Computed values

compound	space group	system	experiment	method	remark	result
STeTi	-	sheet	-	r2SCAN	doubtful	density of electronic states g(E) within roughly 0.2 eV on either side of the Fermi level 0.282 states/eV per atom
cubic zinc arsenide	Pn-3m, cubic	at p = 6 GPa	-	LAK	doubtful	density of electronic states g(E) within roughly 0.2 eV on either side of the Fermi level 0.097 states/eV per atom
Nb4As3P	C2	+0.8% biaxial strain in the (010) plane	-	r2SCAN	-	first-shell Nb bond distance (max.) 2.645 Å; out-of-plane strain ε⊥ for the (010) orientation -0.711 %
cubic La3Sn	Pm-3m, cubic	-	volume 33.65 Å³/atom (diffraction)	PBE+D3(BJ)	-	atomic volume 30.5 Å^3/atom